Simulation summary

trigonal CGe2Si5 (P3m1, trigonal) by DFT-r2SCAN → cell volume per atom 18.5 Å^3/atom
monoclinic ordered InSe0.5S0.5 (P2/m, monoclinic) by HSE06+D3(BJ) → cell volume per atom 26.9 Å^3/atom
rhombohedral Zn2KBO3Cl2 (R32, rhombohedral) by DFT (LDA) → cell volume per atom 19.3 Å^3/atom
trigonal BiCaAsO6 (P312, trigonal) by MACE-MPA-0+D3(BJ) (machine-learned potential) → cell volume per atom 13.3 Å^3/atom
La3SnO (Pm-3m), -0.8% biaxial strain in the (001) plane by DFT-HSE06 → cell volume per atom 25.5 Å^3/atom
trigonal RuPbTeO6 (P312, trigonal), biaxially strained by +2% in the (0001) plane by DFT-r2SCAN → cell volume per atom 14.5 Å^3/atom
tetragonal BeGeN2 (I-42d, tetragonal), biaxially strained by +0.8% in the (100) plane by PET-MAD-S 1.6 (machine-learned potential) → cell volume per atom 9.3 Å^3/atom
monoclinic V2S5 (P21/m, monoclinic) by HSE06+D3(BJ) → cell volume per atom 19.1 Å^3/atom
rhombohedral ZnCdSSe (R3m, rhombohedral) by DFT (LDA) → cell volume per atom 22.9 Å^3/atom
Ag2InGaGeO6 (C2) by MACE-MPA-0+D3(BJ) (machine-learned potential) → cell volume per atom 14.0 Å^3/atom
monoclinic GeSn2Te3 (C2/m, monoclinic) by DFT-PBEsol → cell volume per atom 29.2 Å^3/atom
tetragonal ordered CdS0.5Se0.5 (I41/amd, tetragonal), biaxially strained by +0.75% in the (001) plane by DFT-HSE06 → cell volume per atom 21.8 Å^3/atom
monoclinic ordered Ge1.5Sn1.5C (Cm, monoclinic) by DFT-r2SCAN → cell volume per atom 20.4 Å^3/atom
tetragonal ZnAg2Pd2 (I4/mmm, tetragonal) by PET-OMat-S (machine-learned potential) → cell volume per atom 15.9 Å^3/atom
Rb4SSe (R-3m) by PET-OMAD-S (machine-learned potential) → cell volume per atom 39.7 Å^3/atom
WC-type TaAs by PET-OMAD-S (machine-learned potential) → cell volume per atom 17.1 Å^3/atom
monoclinic Sc6As2PS3 (C2/m, monoclinic) by DFT-HSE06 → cell volume per atom 18.7 Å^3/atom
cubic Rh4Sc4Te3S (P-43m, cubic) by PET-OMat-S (machine-learned potential) → cell volume per atom 20.1 Å^3/atom
KNa2VO4 (I-42m), at 2.5 GPa by DFT-HSE06 → cell volume per atom 14.4 Å^3/atom
trigonal VMnInH6 (P312, trigonal) by DFT-PBEsol → cell volume per atom 9.9 Å^3/atom
KLaO2 (R-3m), at 5 GPa by AM05 → cell volume per atom 17.2 Å^3/atom; vs expt.: KLaO2 (R-3m) at ambient pressure: volume 18.49 Å³/atom (diffraction)
trigonal SnTiHfO6 (P312, trigonal) by WC → cell volume per atom 11.6 Å^3/atom
orthorhombic SiO2 (Pbca, orthorhombic) by DFT-r2SCAN → cell volume per atom 8.0 Å^3/atom; vs expt.: SiO2 (P3221): volume 12.56 Å³/atom (diffraction)
tetragonal HfPS (P4/nmm, tetragonal) by DFT-PBEsol → cell volume per atom 16.1 Å^3/atom
rhombohedral SnZnCl6 (R-3, rhombohedral) by PET-MAD-S 1.6+D3(BJ) (machine-learned potential) → cell volume per atom 22.4 Å^3/atom
ZrSiC2 (P63mc), -1.5% biaxial strain in the (0001) plane by DFT-HSE06 → cell volume per atom 12.9 Å^3/atom
rhombohedral HgCd6Se3Te4 (R3m, rhombohedral) by DFT-r2SCAN → cell volume per atom 32.5 Å^3/atom
monoclinic YLuO3 (P21/m, monoclinic) by DFT (LDA) → cell volume per atom 15.4 Å^3/atom
tetragonal CoV5 (P4/mmm, tetragonal) by DFT-HSE06 → cell volume per atom 12.4 Å^3/atom
orthorhombic Al4Cu2PtIr (Cmm2, orthorhombic) by DFT-PBEsol → cell volume per atom 13.5 Å^3/atom
monoclinic Mg5Zr (P2/m, monoclinic) by MACE-MPA-0 (machine-learned potential) → cell volume per atom 22.4 Å^3/atom
BaAuZn2Si (I4mm) by AM05 → cell volume per atom 20.7 Å^3/atom